First-principles data

crystal	space group	case	theory	remark	result	measured
FeO6Pb2Ta	#12	-	PBEsol+U	-	largest on-site spin moment 4.306 μ_B	FeO6Pb2Ta (alloy, R3m): ordered moment = 3.08 μB (for Fe, 10 K, neutron powder diffraction)
CuV2O6	P-1	-1.5% biaxial strain in the (010) plane	PBEsol	-	largest on-site spin moment 0.554 μ_B; strain-induced change in total energy 4.692 meV/atom	CuV2O6 (P-1): ordered moment = 0.72 μB (for Cu, assuming one of two possible magnetic structures, extrapolated to 0 K, by neutron diffraction, on a powder)
CdMnS2	#160	-	WC	not the ground state	largest on-site spin moment 4.184 μ_B	-
CdMn4O8V	#5	-	r2SCAN	-	largest on-site spin moment 4.530 μ_B	-
CdMnSe2	#6	-	r2SCAN	-	largest on-site spin moment 4.386 μ_B	-
LaNiGe2O7	Cmme	-	PBE+U	-	largest on-site spin moment 1.830 μ_B	-
AlBi2FeO6	#146	biaxially strained by -0.75% in the (0001) plane	PBE	-	largest on-site spin moment 3.958 μ_B; strain-induced change in total energy 1.576 meV/atom; average in-plane stress (tensile positive) -2.444 GPa	-
B2LaNi	#76	-	PBE	-	largest on-site spin moment 0.000 μ_B	-